DFT results

Q: What does PET-OMAD-S (machine-learned potential) give for an isolated sheet of HfZrS4 (uniaxial strain of +3% in the sheet plane, transverse to the shortest primitive vector)?
A: The strain energy per atom is 7.196 meV per atom and the uniaxial stress (tension positive) is 2.013 N/m.

Q: What does GGA-PBEsol give for AuAgIn2Sn6 in C2?
A: The D_calc is 8.389 g cm⁻³, the average nearest-neighbor distance ⟨dNN⟩ is 2.846 Å, the lattice parameter a is 6.604 Å, the cell length b is 11.84 Å, the c-axis lattice parameter is 6.318 Å and the lattice angle β of the conventional cell is 91.81 deg.

Task: estimate the r2SCAN meta-GGA result for beta-Sn-type InSb ((001)-plane biaxial strain: +0.5%).
Answer: volume 27.8 A^3/atom
Experimentally, unstrained InSb (F-43m) has a volume of 33.98 Å³/atom (diffraction).

Q: What does r²SCAN+D3(BJ)-ATM give for β-InSe ((0001)-plane biaxial strain: -3%)?
A: The reciprocal of the direction-averaged inverse hole effective mass is 0.318 m₀, the strain energy per atom is 15.22 meV per atom and the half-trace of the in-plane stress tensor (compression negative) is -2.852 GPa.
Measurements on unstrained InSe (hexagonal) find a hole mass of 0.5 m_e (in the basal plane).

Q: What does GGA-PBE give for BaCaHf2O6 in Pmm2?
A: The D_calc is 7.269 g cm⁻³, the average nearest-neighbor distance ⟨dNN⟩ is 2.175 Å, the lattice parameter a is 4.149 Å, the cell length b is 8.281 Å, the c-axis lattice parameter is 4.192 Å and the average distance from the Hf site to its 5 nearest neighbors is 2.069 Å.

Task: estimate the MACE-MPA-0 (machine-learned potential) result for Pb2HfTiO6 in P4mm.
Answer: softest optical mode frequency at q = 0 (negative if unstable) -92.90 cm⁻¹

Task: estimate the r2SCAN meta-GGA result for Pb3ZrSn2O9 in Cm (remark: doubtful: it includes the strain energy of another functional's geometry).
Answer: formation energy from the elements -1.97 eV atom⁻¹

Q: What does GGA-PBEsol give for Ag3Cu2NiIn2 in Amm2?
A: The density of states N(E) averaged over approximately EF ± 0.2 eV is 0.366 states/eV per atom.

Q: What does DFT-LDA give for LaPbAlSnO6 in F-43m?
A: The electron effective mass m* is 0.67 m₀.

Task: estimate the rSCAN result for NaCrP2S7 in C2 ((001)-plane biaxial strain: +2.4%).
Answer: magnetic moment 0.27 μB per atom

Q: What does PET-OMat-S (machine-learned potential) give for beta-HgS in F-43m (remark: doubtful: it includes the strain energy of another functional's geometry)?
A: The formation energy from the elements is -0.12 eV atom⁻¹.
In the lab, it shows a formation enthalpy of -53.6 kJ/mol (black, cubic).

Q: What does rVV10 give for LuSnPBr in R3m?
A: The volume is 28.1 A^3/atom.